{"compound": "monoclinic wolframite ScNbO4", "system": "Ru_{Sc}, 1 in 4", "method": "HSE12s", "calculated widest gap near the Fermi level [eV]": 2.760, "calculated gap between filled and empty levels [eV]": 2.760, "net spin moment of the cell [μB]": 1, "largest spin moment on one atom [μB]": 0.746, "experiment": "ScNbO4 (P2/c): optical gap 4.8 eV (from a fit with excitons, not a Tauc plot, at room temperature, by diffuse reflectance, on a powder)"}
{"compound": "Sr2MgTeO6", "space_group": "C2/m", "system": "Se_{O} (5-fold site), 1 in 24", "method": "r²SCAN+rVV10", "calculated widest gap near the Fermi level [eV]": 2.844, "calculated gap between filled and empty levels [eV]": 2.844}
{"compound": "SnB2O3F2", "space_group": "P31m", "method": "HSE06 hybrid DFT", "calculated widest gap near the Fermi level [eV]": 5.802, "calculated gap between filled and empty levels [eV]": 5.802, "experiment": "band gap 5.1 eV (powder, UV-vis reflectance)"}
{"compound": "Mo4SSe6Te", "space_group": "P3m1", "method": "sX-LDA", "calculated widest gap near the Fermi level [eV]": 0.492, "calculated gap between filled and empty levels [eV]": 0.492}
{"compound": "In7GaP3As5", "space_group": "P1", "system": "P_{As}^{×} (site 4 of 5), 32-atom cell", "method": "HSE06 hybrid DFT", "calculated widest gap near the Fermi level [eV]": 0.804, "calculated gap between filled and empty levels [eV]": 0.804}
{"compound": "Cd4SSe2Te", "space_group": "Amm2", "method": "r2SCAN meta-GGA", "calculated widest gap near the Fermi level [eV]": 0.628, "calculated gap between filled and empty levels [eV]": 0.628}
{"compound": "PbSnSTe", "space_group": "P-1", "system": "H_{i}^{×}, 32-atom cell", "method": "r2SCAN meta-GGA", "calculated widest gap near the Fermi level [eV]": 0.314, "calculated gap between filled and empty levels [eV]": 0.000}
{"compound": "NaAlPb2O6", "space_group": "R3", "system": "Na_{Al}^{×}, 40-atom cell", "method": "DFT-LDA", "calculated widest gap near the Fermi level [eV]": 0.526, "calculated gap between filled and empty levels [eV]": 0.000}
{"compound": "CdIn2O4", "space_group": "I41/amd", "system": "Ge_{Cd}, 1 in 4", "method": "r²SCAN+rVV10", "calculated widest gap near the Fermi level [eV]": 0.590, "calculated gap between filled and empty levels [eV]": 0.471}
{"compound": "CsC", "space_group": "P31m", "method": "r²SCANh", "calculated widest gap near the Fermi level [eV]": 3.981, "calculated gap between filled and empty levels [eV]": 3.981}
{"compound": "rutile SnO2", "system": "Ag_{Sn}, 1 in 8", "method": "HSE06 hybrid DFT", "remark": "doubtful: a missing or small moment may come from starting with too little spin, or none", "calculated widest gap near the Fermi level [eV]": 1.069, "net spin moment of the cell [μB]": 0.000, "largest spin moment on one atom [μB]": 0.000, "experiment": "undoped SnO2 (rutile, P42/mnm): band gap 3.8 eV (powder, UV-vis-NIR diffuse reflectance)"}
{"compound": "CaMg3O4", "space_group": "Pmmm", "method": "r²SCAN+D4", "calculated widest gap near the Fermi level [eV]": 4.966, "calculated gap between filled and empty levels [eV]": 4.966}
{"compound": "Y3Sc2In3N8", "space_group": "Cm", "method": "HSE06 hybrid DFT", "calculated widest gap near the Fermi level [eV]": 2.060, "calculated gap between filled and empty levels [eV]": 2.060}
{"compound": "CsRbCd2P2", "space_group": "P-3m1", "system": "V_{Rb}^{×}, 24-atom cell", "method": "HSE06 hybrid DFT", "calculated widest gap near the Fermi level [eV]": 1.046, "calculated gap between filled and empty levels [eV]": 0.000}
{"compound": "Hf2ZrTiSe8", "system": "isolated sheet", "method": "HSE06 hybrid DFT", "calculated widest gap near the Fermi level [eV]": 0.996, "calculated gap between filled and empty levels [eV]": 0.996}
{"compound": "roquesite (CuInS2)", "system": "Ru_{In}, 1 in 8", "method": "HSE06 hybrid DFT", "remark": "doubtful: the run may have ended in a false, metastable or unconverged electronic or spin state", "calculated widest gap near the Fermi level [eV]": 0.353, "calculated gap between filled and empty levels [eV]": 0.000, "experiment": "undoped CuInS2 (chalcopyrite, I-42d): band gap 1.5 eV"}
{"compound": "HfGeSiN4", "space_group": "Cm", "system": "neutral Ge-on-Si antisite (3-fold site), 28-atom cell", "method": "DFT (PBEsol)", "calculated widest gap near the Fermi level [eV]": 1.490, "calculated gap between filled and empty levels [eV]": 1.490}
{"compound": "MgCdZnS3", "space_group": "Cm", "system": "V_{Cd}^{×}, 36-atom cell", "method": "r²SCAN+rVV10", "calculated widest gap near the Fermi level [eV]": 2.397, "calculated gap between filled and empty levels [eV]": 0.000}
{"compound": "Sr2CaPbSe4", "space_group": "P2/m", "system": "Pb_{Ca}^{×}, 32-atom cell", "method": "DD-RSH-CAM", "calculated widest gap near the Fermi level [eV]": 3.009, "calculated gap between filled and empty levels [eV]": 3.009}
{"compound": "zinc-blende BeSe", "method": "PBEsol+SOC", "calculated widest gap near the Fermi level [eV]": 2.351, "calculated gap between filled and empty levels [eV]": 2.351, "experiment": "band gap 4.2 eV"}
{"compound": "H3SBr", "space_group": "R3m", "system": "neutral H vacancy, 35-atom cell", "method": "HSE06+D3(BJ)", "calculated widest gap near the Fermi level [eV]": 3.555, "calculated gap between filled and empty levels [eV]": 1.876, "net spin moment of the cell [μB]": 1, "largest spin moment on one atom [μB]": 0.320}
{"compound": "In2Ge2O7", "space_group": "Fd-3m", "system": "Hg_{In}, 1 in 8", "method": "r²SCAN+rVV10", "calculated widest gap near the Fermi level [eV]": 1.818, "calculated gap between filled and empty levels [eV]": 0.000, "experiment": "undoped In2Ge2O7 (C2/m): band gap 4.43 eV"}
{"compound": "B4P2AsSb", "space_group": "Pmm2", "system": "Ga substituting for B (next to 2 P and 2 Sb), 1 in 16", "method": "r2SCAN meta-GGA", "calculated widest gap near the Fermi level [eV]": 0.448, "calculated gap between filled and empty levels [eV]": 0.448}
{"compound": "GdOCl", "space_group": "P4/nmm", "system": "Se substituting for Cl, 1 in 8", "method": "DD-r²SCANH", "calculated widest gap near the Fermi level [eV]": 3.659, "calculated gap between filled and empty levels [eV]": 2.093, "net spin moment of the cell [μB]": 57, "largest spin moment on one atom [μB]": 6.955}
{"compound": "Cs2AgAs", "space_group": "Cmcm", "system": "V_{Cs}^{×}, 32-atom cell", "method": "TASK", "calculated widest gap near the Fermi level [eV]": 2.003, "calculated gap between filled and empty levels [eV]": 0.000}
{"compound": "Ba3Ga3Si2NbO14", "space_group": "P321", "system": "Sb_{Si}, 1 in 4", "method": "HSE06 hybrid DFT", "calculated widest gap near the Fermi level [eV]": 3.061, "calculated gap between filled and empty levels [eV]": 1.471, "net spin moment of the cell [μB]": 1, "largest spin moment on one atom [μB]": 0.267}
{"compound": "Rb2Li2ThO4", "space_group": "C2/m", "system": "F_{O} (4-fold site), 1 in 16", "method": "HSE06 hybrid DFT", "calculated widest gap near the Fermi level [eV]": 4.264, "calculated gap between filled and empty levels [eV]": 0.000}
{"compound": "Cs2ZnSi", "space_group": "Cmcm", "system": "Cd_{Zn}, 1 in 8", "method": "HSE06 hybrid DFT", "calculated widest gap near the Fermi level [eV]": 0.975, "calculated gap between filled and empty levels [eV]": 0.975}
{"compound": "Si4C", "space_group": "C2", "system": "As_{Si} (site 4 of 5), 1 in 32", "method": "HSE06 hybrid DFT", "calculated widest gap near the Fermi level [eV]": 0.899, "calculated gap between filled and empty levels [eV]": 0.000, "experiment": "Si0.8C0.2 (alloy, amorphous): band gap 2.0 eV (film, plasma-deposited from SiH4 and C2H4)"}
{"compound": "1T-SnSe2", "space_group": "P-3m1", "system": "Ti_{Sn}, 1 in 9", "method": "HSE06 hybrid DFT", "calculated widest gap near the Fermi level [eV]": 1.023, "calculated gap between filled and empty levels [eV]": 1.023, "experiment": "undoped SnSe2 (P-3m1): band gap 1.03 eV"}
{"compound": "pyroxene CaZnGe2O6", "system": "In_{Ge}, 1 in 8", "method": "DD-RSH-CAM", "remark": "doubtful", "calculated widest gap near the Fermi level [eV]": 3.760}
{"compound": "NaAgTl2F6", "space_group": "R3", "system": "O_{F} (2-fold site), 1 in 18", "method": "optB88-vdW", "remark": "doubtful", "calculated widest gap near the Fermi level [eV]": 1.248}